First-principles data

Measurements on Cu3Nb2O8 (P-1) find a band gap of 2.5 eV (film, 145 nm, 295 K, UV-vis absorption edge). At the HSE06 hybrid DFT level, triclinic Cu3Nb2O8 (copper niobium oxide) [P-1] shows a theoretical minimum vertical gap between the valence and conduction bands of 3.35 eV.